Calculated properties

SnV$_{3}$O$_{8}$ in P2, #3, under biaxial strain of +1.5% in the (100) plane / GGA-PBEsol / volume 10.3 Å³ per atom
Sc4Ni6SnGe3 in Pm, at 1.5 GPa / r²SCAN / volume 15.1 Å³ per atom
C$_{14}$H$_{8}$Se$_{2}$ in Pbca, #61 / PET-OMat-S+D3(BJ) (machine-learned potential) / volume 11.5 Å³ per atom; vs measured: volume 11.95 Å³/atom (293 K, diffraction)
ordered SnS$_{1.25}$Te$_{0.75}$ in P3m1, #156, uniaxial strain ∥ [1$\bar{1}$00]: +1% / rev-vdW-DF2 / volume 26.2 Å³ per atom
InCuPtHf in F$\bar{4}$3m, #216 / PET-OMat-S (machine-learned potential) / volume 17.3 Å³ per atom
ordered AlAs$_{0.8}$Sb$_{0.2}$ in Imm2, #44, under biaxial strain of +3.6% in the (001) plane / GGA-PBEsol / volume 24.9 Å³ per atom
PtAgCuAl in Pmmm, -1.6% biaxial strain in the (001) plane / DFT-LDA / volume 13.7 Å³ per atom
HfZr$_{2}$S$_{2}$Se$_{4}$ in P3m1, #156, under biaxial strain of +0.75% in the (0001) plane / rVV10 / volume 25.2 Å³ per atom